## α-quartz O₂Si, +1% biaxial strain in the (0001) plane, other dimensions held
PET-OMAD-S+D3(BJ) (machine-learned potential) results
energy relative to the unstrained cell: 0.639 meV/atom
mean in-plane stress, positive in tension: 0.814 GPa

## CdI2-type Se₂Sn, +1.5% uniaxial strain along [11-20]
PBE+D3(BJ) results
lattice constant a: 3.847 Å
lattice constant c: 5.965 Å
density: 5.955 g/cm³
mean distance to the nearest neighbour: 2.725 Å
shortest distance from Sn to its first shell of neighbours: 2.725 Å
longest distance from Sn to its first shell of neighbours: 2.744 Å
measured: unstrained Se2Sn (P-3m1): a = 3.807, c = 6.128 Å (diffraction); unstrained Se2Sn (trigonal, P-3m1): density = 6.01 g/cm³

## Bi₂GeSe₄, 2D slab
SCAN results
remark: doubtful
ionization energy: 5.93 eV

## monoclinic CoPdPt₂Si₄ (#6)
PBE results
energy of formation: -0.62 eV/atom

## monoclinic HfO₈Ti₂Zr (#6), +1.5% uniaxial strain along [010]
WC results
calculated smallest direct gap: 2.832 eV

## orthorhombic CdCr₄O₈Sr (#71)
PBE+U results
largest spin moment on one atom: 2.950 μB

## GeHf3O8 (C2)
HSE06@PBE results
calculated band gap: 6.08 eV

## BaTiO3 (Amm2), +1% biaxial strain in the (010) plane
HSE06 results
calculated band gap: 3.63 eV
measured: unstrained BaTiO3 (tetragonal perovskite): band gap = 3.2 eV (approximate value)

## hcp Pd (P63/mmc), -2% biaxial strain in the (10-10) plane
PET-OMAD-S (machine-learned potential) results
energy relative to the unstrained cell: 6.554 meV/atom
mean in-plane stress, positive in tension: -3.706 GPa

## hexagonal Fe₃Te₃Tl (#176)
PBE results
calculated band gap: 0.00 eV

## trigonal CGe₃ (#156)
PBE results
energy of formation: 0.54 eV/atom

## monoclinic Hg₂O₄S (#13)
LDA results
calculated band gap: 1.92 eV